We ran AM05 on Zr3Ag (Pm-3m) (-1.5% biaxial strain in the (001) plane) and found that its volume per atom is 20.4 Å³/atom. Experimentally, unstrained Zr3Ag (P4/mmm) has a volume of 20.78 Å³/atom (diffraction).

When WCrN (P4/nmm) (+2% uniaxial strain along [110], other dimensions held) is calculated with PBE, the density of states within about 0.2 eV of the Fermi energy is 0.525 states/eV per atom, the elastic strain energy is 7.534 meV atom⁻¹ and the uniaxial stress (tension positive) is 11.82 GPa.